Crystal & Space group & Method & Enthalpy of formation [eV atom⁻¹] & observed \\
\hline
L12 TiPd3 & Pm-3m & r2SCAN & -0.65 & TiPd3 (P63/mmc): formation enthalpy = -260 kJ/mol (powder, direct synthesis calorimetry) \\